GFN1-xTB (tight binding) run on MoS₂ (P-6m2, hexagonal), at 2 gigapascals (remark: doubtful: it relaxed to a cell whose proportions differ from the given one's by over 8%) finished: computed Eg (direct) = 1.429 eV
HSE06 run on delafossite AgAlO2 (R-3m), -2.4% uniaxial strain along [1-100], other dimensions held finished: computed Eg (direct) = 4.137 eV, strain energy per atom = 6.726 meV per atom, uniaxial stress (tension positive) = -8.035 GPa
HSE06 run on YRhH₆ (R-3m, rhombohedral), -2% strain applied along the [0001] axis finished: computed Eg (direct) = 3.048 eV, strain energy per atom = 1.333 meV per atom, uniaxial stress (tension positive) = -2.390 GPa
HSE06 run on Sn₃PbO₈ (Immm, orthorhombic), at the lattice parameters of Mo₃PbO₈ finished: computed Eg (direct) = 1.888 eV
HSE06 run on Na₂O (Fd-3m, cubic), (111) in-plane biaxial strain of -1% finished: computed Eg (direct) = 2.369 eV, strain energy per atom = 0.502 meV per atom, mean in-plane stress σ∥ (positive = tensile) = -0.196 GPa
HSE06 run on α-cristobalite GeO2 (P41212), +2.4% shear strain between [100] and [001] finished: computed Eg (direct) = 5.539 eV, reciprocal of the direction-averaged inverse hole effective mass = 2.838 m0, strain energy per atom = 1.338 meV per atom, shearing stress = 1.145 GPa; vs experiment: unstrained GeO2 (rutile, P42/mnm): band gap 4.68 eV (10 K, optical absorption)
r2SCAN run on SbGa₃Se₄Te₂ (Cm, monoclinic), -0.8% strain applied along the [100] axis finished: computed Eg (direct) = 1.383 eV
vdW-DF-C09 run on LaBiH2I4 (C2/m) finished: computed Eg (direct) = 1.756 eV
r2SCAN0 run on AlGaTe2 (Cm) finished: computed Eg (direct) = 2.745 eV
PBEsol run on La3Cu3Bi4 (I-43d), +2% uniaxial strain along [110], other dimensions held finished: computed Eg (direct) = 0.325 eV
r2SCANh run on ZrP2O6H2 (P-3m1), -1.6% biaxial strain in the (0001) plane finished: computed Eg (direct) = 6.113 eV
HSE06 run on W₂CrSe₄Te₂ (P3m1, trigonal), (0001) in-plane biaxial strain of +1.5% finished: computed Eg (direct) = 1.084 eV